Simulation summary

In the lab, C28H20F4N6 (P21/m) at ambient pressure shows a volume of 10.41 Å³/atom (300 K, diffraction). According to PET-OMAD-S+D3(BJ) (machine-learned potential), C28H20F4N6 (P21/m) (pressure: 1.5 GPa) has a mean atomic volume of 9 A^3/atom.
According to HSE06+D3, Sn2PtS6 (C2/m) has a mean atomic volume of 22 A^3/atom.